DFT results

[PBEsol] chalcopyrite MgSiP2 [#122], -1.6% uniaxial strain along [001]: unit cell dimension a = 5.768 Å, cell length c = 9.915 Å, ρ_calc = 2.302 g/cm^3, ⟨d_NN⟩ = 2.320 Å, shortest P–neighbor distance in the first coordination shell = 2.246 Å, distance from phosphorus to the furthest atom in its first coordination sphere = 2.246 Å; vs experiment: unstrained MgSiP2 (I-42d): a = 5.72, c = 10.11 Å; unstrained MgSiP2 (chalcopyrite, I-42d): density 2.296 g/cm³ (X-ray)
[PBEsol] tetragonal Co3Pd2 [#139], no spin: unit cell dimension a = 2.587 Å, cell length c = 17.68 Å, ρ_calc = 10.94 g/cm^3, ⟨d_NN⟩ = 2.488 Å
[PBE] w-AlN, -1% biaxial strain in the (0001) plane: unit cell dimension a = 3.097 Å, cell length c = 5.043 Å, ρ_calc = 3.249 g/cm^3, ⟨d_NN⟩ = 1.890 Å, shortest N–neighbor distance in the first coordination shell = 1.890 Å, distance from nitrogen to the furthest atom in its first coordination sphere = 1.910 Å; vs experiment: unstrained AlN (2H, P63mc): density 3.26 g/cm³; unstrained AlN (hP4, P63mc): a = 3.11 Å
[rev-vdW-DF2] Ge4SSe3 [Pm]: unit cell dimension a = 4.370 Å, b lattice parameter = 3.844 Å, cell length c = 10.93 Å, ρ_calc = 5.061 g/cm^3, ⟨d_NN⟩ = 2.541 Å, ∠(a, c) of the conventional cell = 90.32 deg
[PBEsol] rhombohedral ScAlO3 [#161], at 4 GPa: unit cell dimension a = 5.046 Å, cell length c = 12.99 Å, ρ_calc = 4.172 g/cm^3, ⟨d_NN⟩ = 1.901 Å, shortest O–neighbor distance in the first coordination shell = 1.865 Å, distance from oxygen to the furthest atom in its first coordination sphere = 2.196 Å; vs experiment: ScAlO3 (perovskite, Pnma) at ambient pressure: density 4.28 g/cm³
[PBEsol] monoclinic GeSi2N4 [#6]: unit cell dimension a = 7.758 Å, b lattice parameter = 2.967 Å, cell length c = 7.766 Å, ρ_calc = 3.957 g/cm^3, ⟨d_NN⟩ = 1.754 Å, ∠(a, c) of the conventional cell = 119.8 deg
[r2SCAN] hexagonal La2Y2Si3 [#187], at 1.5 GPa: unit cell dimension a = 4.739 Å, cell length c = 11.09 Å, ρ_calc = 4.157 g/cm^3, ⟨d_NN⟩ = 2.765 Å
[PBEsol] tetragonal Pb2AlNbO6 [#123], +3.6% biaxial strain in the (110) plane: unit cell dimension a = 3.968 Å, cell length c = 8.081 Å, ρ_calc = 8.242 g/cm^3, ⟨d_NN⟩ = 2.121 Å, shortest Al–neighbor distance in the first coordination shell = 1.984 Å, distance from aluminum to the furthest atom in its first coordination sphere = 2.017 Å
[PBE] rhombohedral KAsF6: unit cell dimension a = 7.623 Å, cell length c = 7.394 Å, ρ_calc = 3.053 g/cm^3, ⟨d_NN⟩ = 1.928 Å; vs experiment: a = 7.39 Å (single crystal, single-crystal XRD)
[PBEsol] orthorhombic Sc2AlInN4 [#25], -1.6% biaxial strain in the (001) plane: unit cell dimension a = 3.088 Å, b lattice parameter = 4.400 Å, cell length c = 6.281 Å, ρ_calc = 5.598 g/cm^3, ⟨d_NN⟩ = 2.151 Å, shortest N–neighbor distance in the first coordination shell = 2.106 Å
[PBE] Na3FeAl9Si5 [P-62m]: unit cell dimension a = 6.714 Å, cell length c = 8.111 Å
[PBE] monoclinic Sn3GeSi2N8 [#6], +1.5% uniaxial strain along [010]: unit cell dimension a = 8.299 Å, b lattice parameter = 3.252 Å, cell length c = 8.327 Å, ρ_calc = 5.071 g/cm^3, ⟨d_NN⟩ = 1.859 Å, shortest N–neighbor distance in the first coordination shell = 1.732 Å
[PBEsol] trigonal Cu2InAlO4 [#164], -0.8% biaxial strain in the (0001) plane: unit cell dimension a = 3.044 Å, cell length c = 11.58 Å, ρ_calc = 5.946 g/cm^3, ⟨d_NN⟩ = 1.893 Å, shortest Al–neighbor distance in the first coordination shell = 1.979 Å, distance from aluminum to the furthest atom in its first coordination sphere = 1.979 Å
[PBEsol] orthorhombic In3Sn2 [#69], +2.4% biaxial strain in the (001) plane: unit cell dimension a = 4.485 Å, b lattice parameter = 4.894 Å, cell length c = 23.88 Å, ρ_calc = 7.372 g/cm^3, ⟨d_NN⟩ = 3.270 Å, shortest Sn–neighbor distance in the first coordination shell = 3.265 Å
[PBEsol] rhombohedral Pd3Pb2S2 [#166]: unit cell dimension a = 5.939 Å, cell length c = 13.82 Å, ρ_calc = 9.412 g/cm^3, ⟨d_NN⟩ = 2.501 Å, shortest Pd–neighbor distance in the first coordination shell = 2.334 Å, distance from palladium to the furthest atom in its first coordination sphere = 2.334 Å; vs experiment: Pd3Pb2S2 (laflammeite, monoclinic): density 9.41 g/cm³ (natural mineral, calculated from X-ray cell)
[PBEsol] MgLi2 [Fd-3m]: unit cell dimension a = 7.798 Å, ρ_calc = 1.070 g/cm^3, ⟨d_NN⟩ = 2.916 Å, shortest Mg–neighbor distance in the first coordination shell = 3.233 Å, distance from magnesium to the furthest atom in its first coordination sphere = 3.377 Å
[r2SCAN] Si11GeN16 [P1], +2% uniaxial strain along [001]: unit cell dimension a = 5.625 Å, b lattice parameter = 7.786 Å, cell length c = 7.938 Å, ρ_calc = 3.360 g/cm^3, ⟨d_NN⟩ = 1.734 Å, shortest N–neighbor distance in the first coordination shell = 1.717 Å
[r2SCAN] rhombohedral TaTi4C5 [#166], -1.5% uniaxial strain along [0001]: unit cell dimension a = 3.099 Å, cell length c = 37.15 Å, ρ_calc = 6.974 g/cm^3, ⟨d_NN⟩ = 2.168 Å, shortest Ti–neighbor distance in the first coordination shell = 2.151 Å, distance from titanium to the furthest atom in its first coordination sphere = 2.193 Å
[LDA] Sn2HfGeSi2N8 [Pm], +0.8% biaxial strain in the (001) plane: unit cell dimension a = 8.223 Å, b lattice parameter = 3.176 Å, cell length c = 8.196 Å, ρ_calc = 5.788 g/cm^3, ⟨d_NN⟩ = 1.831 Å, shortest Ge–neighbor distance in the first coordination shell = 1.812 Å
[PBE] rhombohedral BiFeO3 [#161], +1% biaxial strain in the (0001) plane: unit cell dimension a = 5.675 Å, cell length c = 13.92 Å, ρ_calc = 8.028 g/cm^3, ⟨d_NN⟩ = 2.029 Å, shortest O–neighbor distance in the first coordination shell = 1.961 Å, distance from oxygen to the furthest atom in its first coordination sphere = 2.516 Å; vs experiment: unstrained BiFeO3 (R3c): density 8.31 g/cm³ (polycrystal, pycnometer); unstrained BiFeO3 (trigonal, R3c): a = 5.588, c = 13.867 Å
[PBE+D3(BJ)] monoclinic Hf2P3I3 [#6], -2% biaxial strain in the (001) plane: unit cell dimension a = 7.696 Å, b lattice parameter = 3.584 Å, cell length c = 8.817 Å, ρ_calc = 6.119 g/cm^3, ⟨d_NN⟩ = 2.538 Å, shortest P–neighbor distance in the first coordination shell = 2.194 Å
[PBEsol] tetragonal NiPtAg2Cu4 [#123]: unit cell dimension a = 4.264 Å, cell length c = 11.42 Å, ρ_calc = 11.57 g/cm^3, ⟨d_NN⟩ = 2.552 Å, shortest Pt–neighbor distance in the first coordination shell = 2.588 Å, distance from platinum to the furthest atom in its first coordination sphere = 3.016 Å
[PBE] PbCl2-type CaF2: unit cell dimension a = 6.012 Å, b lattice parameter = 3.645 Å, cell length c = 7.081 Å, ρ_calc = 3.342 g/cm^3, ⟨d_NN⟩ = 2.337 Å; vs experiment: a = 6.018, b = 3.614, c = 7.023 Å (single crystal, single-crystal X-ray diffraction, on the paper's own axes); CaF2 (cubic, Fm-3m): density 3.18 g/cm³ (293 K)
[PBE+U] orthorhombic Cd4Mn2O7 [#64]: unit cell dimension a = 12.14 Å, b lattice parameter = 5.570 Å, cell length c = 9.933 Å
[r2SCAN] hexagonal ordered Ge1.5Si1.5N4 [#174]: unit cell dimension a = 7.824 Å, cell length c = 2.991 Å, ρ_calc = 4.338 g/cm^3, ⟨d_NN⟩ = 1.762 Å
[PBEsol] rhombohedral ordered Sn0.5Ge0.5Te [#166], +2.4% biaxial strain in the (0001) plane: unit cell dimension a = 4.411 Å, cell length c = 20.69 Å, ρ_calc = 6.377 g/cm^3, ⟨d_NN⟩ = 3.042 Å, shortest Sn–neighbor distance in the first coordination shell = 3.148 Å, distance from tin to the furthest atom in its first coordination sphere = 3.148 Å
[PBE] rhombohedral Cs4InNbBr12 [#166]: unit cell dimension a = 7.998 Å, cell length c = 39.25 Å, ρ_calc = 3.891 g/cm^3, ⟨d_NN⟩ = 2.865 Å
[PBE] orthorhombic LaCoIn2 [#63]: unit cell dimension a = 4.314 Å, b lattice parameter = 17.38 Å, cell length c = 10.01 Å
[PBE] hexagonal Cr4GaAlC2 [#187], +1% biaxial strain in the (0001) plane: unit cell dimension a = 2.881 Å, cell length c = 12.53 Å, ρ_calc = 6.059 g/cm^3, ⟨d_NN⟩ = 2.142 Å, shortest Al–neighbor distance in the first coordination shell = 2.675 Å, distance from aluminum to the furthest atom in its first coordination sphere = 2.881 Å
[PBE] orthorhombic La3Mn3Sn4 [#43]: unit cell dimension a = 14.33 Å, b lattice parameter = 14.34 Å, cell length c = 10.13 Å
[r2SCAN] monoclinic ZrTiPd2Si4 [#6], -2% biaxial strain in the (100) plane: unit cell dimension a = 5.109 Å, b lattice parameter = 3.466 Å, cell length c = 7.004 Å, ρ_calc = 6.232 g/cm^3, ⟨d_NN⟩ = 2.451 Å, shortest Ti–neighbor distance in the first coordination shell = 2.623 Å
[rev-vdW-DF2] hexagonal AlTiGeN [#187], at 6 GPa: unit cell dimension a = 3.016 Å, cell length c = 15.05 Å, ρ_calc = 4.522 g/cm^3, ⟨d_NN⟩ = 2.340 Å, shortest Ti–neighbor distance in the first coordination shell = 1.911 Å, distance from titanium to the furthest atom in its first coordination sphere = 1.911 Å